According to HSE06 hybrid DFT, HgBe2Te3 [#44] has a calculated minimum direct band gap of 2.155 eV. According to MACE-MPA-0 (machine-learned potential), Fe7SnAl4 [#164] has a G_VRH of 69.94 GPa, a Young's modulus (Voigt–Reuss–Hill average) of 181.7 GPa, a second-order elastic constant C11 of 273.8 GPa, a second-order elastic constant C12 of 102.2 GPa, a second-order elastic constant C13 of 83.93 GPa and a second-order elastic constant C33 of 270.4 GPa. At the r2SCAN meta-GGA level, CoCu4Al7 [#35] (4 GPa) shows a mean density of states in a window of roughly ±0.4 eV centred on E_F of 0.362 states/eV per atom. At the SevenNet-0 (machine-learned potential) level, Ti3WCu3 [#160] (remark: doubtful: it relaxed to a cell whose proportions differ from the given one's by over 8%) shows a bulk modulus K of 138 GPa. According to GGA-PBEsol, a two-dimensional (2D) nanosheet of NbWTe4 (+1% in-plane uniaxial strain perpendicular to the shortest lattice vector) has a calculated band gap of 0.00 eV. At the r2SCAN meta-GGA level, face-centered cubic tungsten shows a crystal density of 18.78 g/cm^3, an average nearest-neighbour interatomic distance of 2.843 Å, a length of lattice vector a of 4.021 Å and an average nearest-neighbor distance at the 12-coordinate W site of 2.843 Å. In the lab, W (bcc, Im-3m) shows a density of 19.3 g/cm³ (wire). In the lab, W (γ (fcc, A1), Fm-3m) shows a = 4.13 Å (film, 298 K). At the GGA-PBEsol level, TaNi6Ga [#123] shows a mean density of states in a window of roughly ±0.2 eV centred on E_F of 0.211 states/eV per atom. At the PET-MAD-S 1.6+D3(BJ) (machine-learned potential) level, B2NP [#51] shows an enthalpy of formation of -0.30 eV/atom. At the HSE06 hybrid DFT level, anosovite-type tantalum(V) nitride ([001] axis strained uniaxially by -1.5%) shows a calculated band gap of 2.25 eV. At the SCAN+rVV10 level, PdIn [P6/mmm] shows a mean density of states in a window of roughly ±0.2 eV centred on E_F of 0.372 states/eV per atom and a total energy with respect to the CsCl structure type of 17.47 meV/atom. At the GGA-PBEsol level, L10 AuCu ([110] axis strained uniaxially by +1.6%) shows a mean density of states in a window of roughly ±0.2 eV centred on E_F of 0.303 states/eV per atom, a ΔE vs. the undeformed cell of 0.854 meV/atom and a σ (uniaxial, tension positive) of 1.259 GPa. At the HSE06 hybrid DFT level, CoSn4 [#125] ((001) biaxial strain, ε_∥ = +1%, ε_⊥ = 0) (remark: doubtful) shows a mean density of states in a window of roughly ±0.2 eV centred on E_F of 0.265 states/eV per atom and a ΔE vs. the undeformed cell of 3.009 meV/atom. At the GGA-PBEsol level, ordered Al0.125In0.375Ga0.5P0.75Sb0.25 [#6] shows a mean atomic volume of 24.1 Å³ per atom. According to PET-OMAD-S (machine-learned potential), AlGaS3 [#25] (remark: without LO-TO splitting) has an ω_max(Γ) of 514 cm⁻¹. According to PBEsol+DMFT, YMn2B2 [#139] has a long-time d-shell moment in the paramagnet (maximum over sites) of 0.857 Bohr magnetons, a largest unscreened (instantaneous) d-shell local moment of 2.084 Bohr magnetons and a quasi-particle mass in units of the bare band mass of 2.128. At the GGA-PBEsol level, Sc4RhPt2Pd [#166] shows an enthalpy of formation of -1.08 eV/atom. At the r2SCAN+rVV10 level, V4N [#221] shows an enthalpy of formation of -0.56 eV/atom. At the BEEF-vdW level, tantalum (Ta) [#229] (sheared by +2.25% between the [001] and [110] axes) shows a mean density of states in a window of roughly ±0.2 eV centred on E_F of 1.397 states/eV per atom, a mean Fermi velocity ⟨v_F⟩ of 5.685 10⁵ m/s, a ΔE vs. the undeformed cell of 2.039 meV/atom and a shear stress component of 1.667 GPa. At the r2SCAN meta-GGA level, CdSnHg4Zn2Te8 [#8] (remark: doubtful) shows a hole effective mass m_h* harmonically averaged over directions of 0.231 mₑ. At the r2SCAN+D4 level, Cs2HgSe2 [#12] shows a mean atomic volume of 42.6 Å³ per atom. Measurements on Cs2HgSe2 (Pbam) find a volume of 39.83 Å³/atom (100 K, diffraction). At the r2SCAN meta-GGA level, FrCs3H4O4 [P1] (P1 order with 50% unlike pairs) shows a mean atomic volume of 18.9 Å³ per atom. At the MACE-MPA-0 (machine-learned potential) level, Nb2Cr3Ru [#166] shows a G_VRH of 66.58 GPa, a Young's modulus (Voigt–Reuss–Hill average) of 179.9 GPa, a second-order elastic constant C11 of 270.8 GPa, a second-order elastic constant C12 of 150.3 GPa, a second-order elastic constant C13 of 160.9 GPa and a second-order elastic constant C33 of 345.6 GPa. At the OFR2 level, Ni2RuTaO6 [#146] (remark: doubtful: it includes the strain energy of another functional's geometry) shows an enthalpy of formation of -1.54 eV/atom. At the HSE12 level, Cs2HAuI6 [#139] shows a calculated band gap of 1.94 eV.